Computed values

HSE06 predicts that In$_{2}$Rh (Cmc2$_{1}$) (uniaxial strain ∥ [001]: -1.5%) (remark: without LO-TO splitting) has a highest phonon wavenumber at q = 0 (without LO–TO splitting) of 226 1/cm.
r²SCAN predicts that γ′-Co$_{3}$Ti (under biaxial strain of -1.2% in the (110) plane) (remark: doubtful; without LO-TO splitting) has a highest phonon wavenumber at q = 0 (without LO–TO splitting) of 314 1/cm.
MACE-MPA-0 (machine-learned potential) gives La$_{2}$Mg$_{3}$Sr (P4/mmm) (remark: without LO-TO splitting) a highest phonon wavenumber at q = 0 (without LO–TO splitting) of 194 1/cm.
PET-OMat-S (machine-learned potential) gives HfSr$_{2}$S$_{4}$ (Pbam) (remark: without LO-TO splitting) a highest phonon wavenumber at q = 0 (without LO–TO splitting) of 324 1/cm.
PET-OMAD-S (machine-learned potential) predicts that NiAs-type BaO (P6$_{3}$/mmc) (relaxed from P63/mmc) (remark: without LO-TO splitting) has a highest phonon wavenumber at q = 0 (without LO–TO splitting) of 416 1/cm. In the lab, BaO (Fm-3m) shows a highest zone-centre phonon of 146 cm⁻¹ (infrared TO mode).
SOGGA11 gives WSe$_{3}$ (Pm$\bar{3}$m) (remark: without LO-TO splitting) a highest phonon wavenumber at q = 0 (without LO–TO splitting) of 219 1/cm.
SevenNet-l3i5 (machine-learned potential) gives BiY$_{2}$O$_{2}$ (I4/mmm) (under biaxial strain of -1.2% in the (100) plane) (remark: without LO-TO splitting) a highest phonon wavenumber at q = 0 (without LO–TO splitting) of 499 1/cm.
r²SCAN gives CdCa$_{2}$Te$_{3}$ (P$\bar{3}$m1) (remark: without LO-TO splitting) a highest phonon wavenumber at q = 0 (without LO–TO splitting) of 222 1/cm.
PET-OMat-S (machine-learned potential) gives Zn$_{3}$WTi$_{4}$ (P4/mmm) (remark: without LO-TO splitting) a highest phonon wavenumber at q = 0 (without LO–TO splitting) of 270 1/cm.
PBEsol gives WTiC (P31m) (remark: without LO-TO splitting) a highest phonon wavenumber at q = 0 (without LO–TO splitting) of 723 1/cm.
r2SCAN+D3(BJ) predicts that YNa$_{2}$AsO$_{4}$ (P2/m) (remark: without LO-TO splitting) has a highest phonon wavenumber at q = 0 (without LO–TO splitting) of 524 1/cm.
PBEsol predicts that BaRh2GeAs (I4mm) (-1.5% biaxial strain in the (001) plane) (remark: without LO-TO splitting) has a highest phonon wavenumber at q = 0 (without LO–TO splitting) of 277 1/cm.
GFN1-xTB (tight binding) predicts that Al4NPAs2 (P-42m) (+1% biaxial strain in the (001) plane) (remark: without LO-TO splitting) has a highest phonon wavenumber at q = 0 (without LO–TO splitting) of 396 1/cm.
HSE06 gives PdLaGe$_{2}$Si (I4mm) (remark: without LO-TO splitting) a highest phonon wavenumber at q = 0 (without LO–TO splitting) of 332 1/cm.
MACE-MPA-0 (machine-learned potential) gives ordered Hf$_{0.5}$Ti$_{1.5}$CAs (P3m1) (remark: without LO-TO splitting) a highest phonon wavenumber at q = 0 (without LO–TO splitting) of 496 1/cm.
HSE06 predicts that InAg$_{2}$Ni (I4/mmm) (remark: without LO-TO splitting) has a highest phonon wavenumber at q = 0 (without LO–TO splitting) of 176 1/cm.